Simulation summary

DFT (r2SCAN) run on rock-salt PbTe (Fm-3m), -2.4% uniaxial strain along [001] (remark: without LO-TO splitting) finished: ω_max(Γ) = 62 cm⁻¹; vs observed: unstrained PbTe (Fm-3m): highest zone-centre phonon = 31.69 cm⁻¹ (300 K, zone-centre TO phonon)
DFT-PBE run on Co3 Cu2 Ru1 (#156) finished: net magnetization = 0.74 μB per atom
DFT-PBE run on Pd5 Si1 Sn1 (#160), at 12 GPa finished: crystal density = 10.71 g/cm³, average nearest-neighbor distance ⟨d_NN⟩ = 2.514 Å, minimum first-shell distance around Si = 2.319 Å, maximum first-shell bond length around silicon = 2.771 Å, volume change = -10.69 %
EAM (force field) run on Fe1 Ni1 Pt2 (#10) (remark: without LO-TO splitting) finished: ω_max(Γ) = 248 cm⁻¹
DFT-PBEsol run on CdZnS2 (R3m) (remark: doubtful: the k-mesh, or the interpolation on it, may be too coarse) finished: total (electronic + ionic) dielectric constant = 9.7
DFT (r2SCAN) run on Cd1 Hg1 S4 Zn2 (#156) finished: compression modulus = 66 GPa
SevenNet-0 (machine-learned potential) run on Ga3AlP4 (Cm) finished: average volume per atom = 20.9 A^3/atom
SevenNet-0+D3(BJ) (machine-learned potential) run on zinc blende AlSb finished: average volume per atom = 29.2 A^3/atom; vs observed: volume = 28.86 Å³/atom (diffraction)